DFT results

Compound	Symmetry	Functional	Result	measured
hexagonal CoNi	P$\bar{6}$m2	r2SCAN	permittivity at 633 nm (ε1) -7.3; permittivity at 633 nm (ε2) 35	-
Ce4AuN4Br3	Amm2	r2SCAN	nearest neighbours (Ce–N) 2.26 Å; nearest neighbours (Ce–Br) 3.23 Å; nearest neighbours (Ce–Au) 3.25 Å	-
monoclinic Li$_3$Mg$_2$SbS$_6$	C2/m	r2SCAN	energy above hull 16 meV/atom; cohesive energy 3.58 eV/atom; density 2.96 g/cm³; formation energy with spin-orbit coupling -1.204 eV/atom	-
monoclinic C$_{23}$H$_{13}$NO$_2$	P2$_1$/m	HSE06	computed band gap 2.33 eV	-
Hf2VB6	P6/mmm	r2SCAN	states at the Fermi level per eV per atom of its element (Hf 5d) 0.28; states at the Fermi level per eV per atom of its element (V 3d) 0.95; states at the Fermi level per eV per atom of its element (B 2p) 0.062	-
monoclinic Ag$_2$VO$_3$F	P2$_1$/c	r2SCAN	gap slope with pressure -14.7 meV/GPa; computed gap slope with log volume 1.08 eV; computed least direct gap slope with log volume 1.15 eV; hydrostatic bulk modulus 73.6 GPa	-
rhombohedral Al$_6$C$_3$N$_2$	R$\bar{3}$m	r2SCAN	shear modulus 120 GPa; Young's modulus 295 GPa; Poisson ratio 0.22; density 3.04 g/cm³; hydrostatic bulk modulus 178 GPa; universal anisotropy index 0.21	density 3.04 g/cm³
tetragonal ScCuAg$_2$	I$\bar{4}$m2	r2SCAN	wavelength (dip in reflectance) 490 nm; reflectance (dip in reflectance) 39 %	-
orthorhombic NpO$_2$(IO$_3$)	Pna2$_1$	r2SCAN	volume 16.7 Å³ per atom	volume 16.25 Å³/atom (193 K, diffraction)
Y3Ag8	C2/m	r2SCAN	unscreened plasma energy of free electrons 3.86 eV; least unscreened plasma energy over polarisations 3.01 eV; lowest plasmon 10.19 eV; plasmonic quality −ε1/ε2 at 633 nm 0.37; sunlight absorbed by an opaque piece 39 %; daylight through a 10 nm film 35 %	-
triclinic HgAuF$_5$	P$\bar{1}$	r2SCAN+rVV10 shifted to the HSE06 gap	onset of direct absorption at 1 per μm 4.11 eV; computed onset above band gap 0.94 eV; onset of direct absorption at 10 per μm 4.90 eV; direct absorption at 589 nm 0.00 per μm; efficiency of an ideal solar cell 0.5 μm thick by direct absorption 0.0 %	-
ZnGa3Sb4	I-42m	r2SCAN+rVV10	mean Bader basin volume (Zn) 18.7 Å³; mean Bader basin volume (Ga) 20.8 Å³; mean Bader basin volume (Sb) 35.8 Å³	-